Simulation summary

| crystal | space group | method | result | measured |
|---|---|---|---|---|
| L12 Pt3Sn | Pm-3m | r²SCAN | atomic volume 16 Å^3/atom | volume 16.00 Å³/atom (diffraction) |
| Al2SiSe | I-42d | r²SCAN | dNN(Al–Si) 2.41 angstrom; dNN(Al–Se) 2.55 angstrom | - |